First-principles data

Compound; Symmetry; Case; Theory; Remark; Result; lab value
Ti₂Ni₃Cu₃; R32; -; r2SCAN meta-GGA; -; mean density of states in a window of roughly ±0.2 eV centred on EF 0.480 states/eV per atom; -
Cr₂Ir₃; I4/mmm; -; DFT (PBEsol); -; mean density of states in a window of roughly ±0.2 eV centred on EF 0.922 states/eV per atom; -
ScTe; P6₃/mmc; biaxially strained by +1.5% in the (101̄0) plane; rSCAN; -; mean density of states in a window of roughly ±0.2 eV centred on EF 0.603 states/eV per atom; -
Ti2InN; R3m; -4.5% biaxial strain in the (11-20) plane, other dimensions held; DFT-LDA; -; "mean density of states in a window of roughly ±0.2 eV centred on EF 0.524 states/eV per atom; average Fermi velocity 2.807 10⁵ m/s"; -
ZrNi₄In; F4̄3m; -; HSE06 hybrid DFT; -; mean density of states in a window of roughly ±0.2 eV centred on EF 0.554 states/eV per atom; -
CaCuO₂; Cmmm; uniaxial strain ∥ [001]: +0.5%; vdW-DF-cx; -; mean density of states in a window of roughly ±0.2 eV centred on EF 0.266 states/eV per atom; -
Pd₇Ag; Fm3̄m; -; LAK; -; mean density of states in a window of roughly ±0.2 eV centred on EF 1.485 states/eV per atom; -
TiRhPtCu; Pmmm; pressurized to 4.5 GPa; r2SCAN+D3(BJ)-ATM; -; "mean density of states in a window of roughly ±0.2 eV centred on EF 0.192 states/eV per atom; average Fermi velocity 4.364 10⁵ m/s"; -
AsP₃; R3m; -; MS-PBEl; -; "mean density of states in a window of roughly ±0.2 eV centred on EF 0.161 states/eV per atom; average Fermi velocity 6.481 10⁵ m/s"; -
HfNb₂WC₃; R3m; pressurized to 3 GPa; vdW-DF; -; mean density of states in a window of roughly ±0.2 eV centred on EF 0.435 states/eV per atom; -
L12 Fe₃Ge; -; uniaxial strain ∥ [001]: +2%; SCAN+rVV10; -; "mean density of states in a window of roughly ±0.2 eV centred on EF 0.428 states/eV per atom; average Fermi velocity 4.959 10⁵ m/s; spin polarisation in the vicinity of the Fermi level 10.66 %; maximum local spin moment 2.639 μB; total energy per atom referenced to zero strain 2.754 meV atom⁻¹; longitudinal stress in uniaxial tension (+) or compression (−) 3.470 GPa"; unstrained Fe3Ge (Pm-3m): ordered moment = 2.2 μB (for Fe, by magnetisation measurements)
MgPd₂Ag; P4/mmm; -; optB88-vdW; -; "mean density of states in a window of roughly ±0.2 eV centred on EF 0.264 states/eV per atom; average Fermi velocity 7.805 10⁵ m/s; Voigt–Reuss–Hill shear modulus 37.62 GPa; Hill-averaged Young's modulus 101.6 GPa; elastic modulus C11 157.9 GPa; elastic modulus C12 71.43 GPa"; -
Co2ZrSi2; I4/mmm; +1.5% biaxial strain in the (100) plane; HSE06 hybrid DFT; -; mean density of states in a window of roughly ±0.2 eV centred on EF 0.290 states/eV per atom; -
YNi₂O₆; P3̄1m; -; r2SCAN meta-GGA; -; "mean density of states in a window of roughly ±0.2 eV centred on EF 0.551 states/eV per atom; spin polarisation in the vicinity of the Fermi level -86.24 %; maximum local spin moment 0.130 μB"; -
Nb₂V₃Fe; R3̄m; biaxially strained by +1.6% in the (0001) plane, cell otherwise fixed; DFT (PBEsol); doubtful: the average over energy may be far from the value at the Fermi level itself, and can even change the other way; mean density of states in a window of roughly ±0.2 eV centred on EF 0.960 states/eV per atom; -
V₂C; I4/mcm; -; DFT (PBEsol); -; mean density of states in a window of roughly ±0.2 eV centred on EF 0.462 states/eV per atom; -
SnCd₃Se₄; I4/mmm; biaxially strained by -1% in the (001) plane; r2SCAN meta-GGA; -; "mean density of states in a window of roughly ±0.2 eV centred on EF 0.136 states/eV per atom; total energy per atom referenced to zero strain 2.236 meV atom⁻¹; mean biaxial stress (tension positive) -1.318 GPa"; -
In₃Y₄Fe₂; P2/m; -; r2SCAN meta-GGA; -; "mean density of states in a window of roughly ±0.2 eV centred on EF 0.619 states/eV per atom; spin polarisation in the vicinity of the Fermi level -22.47 %; Voigt–Reuss–Hill shear modulus 32.62 GPa; Hill-averaged Young's modulus 83.30 GPa; maximum local spin moment 2.397 μB; Poisson's ratio (Hill) 0.277"; -
BaTeSe₂; P4mm; -; HSEsol; doubtful: the k-mesh, or the interpolation on it, may be too coarse; mean density of states in a window of roughly ±0.2 eV centred on EF 0.090 states/eV per atom; -
Ti₄C₅; I4/m; -; DFT (PBEsol); -; mean density of states in a window of roughly ±0.2 eV centred on EF 0.373 states/eV per atom; -
W₃Ag₂Ni; P4/mmm; keeping the W₃Ir₂Ni lattice; MS-B86bl; -; mean density of states in a window of roughly ±0.2 eV centred on EF 0.946 states/eV per atom; -
NbW5Mo; Fmm2; +2.25% biaxial strain in the (001) plane, other dimensions held; HSE06 hybrid DFT; -; "mean density of states in a window of roughly ±0.2 eV centred on EF 0.332 states/eV per atom; total energy per atom referenced to zero strain 32.96 meV atom⁻¹; mean biaxial stress (tension positive) 14.01 GPa"; -
WAu₄; I4/m; -; DFT (PBEsol); -; mean density of states in a window of roughly ±0.2 eV centred on EF 0.969 states/eV per atom; -
CsNbCl₃; P6₃/mmc; keeping the CsVCl₃ lattice; DFT (PBEsol); doubtful: a missing or small moment may come from starting with too little spin, or none; mean density of states in a window of roughly ±0.2 eV centred on EF 0.796 states/eV per atom; -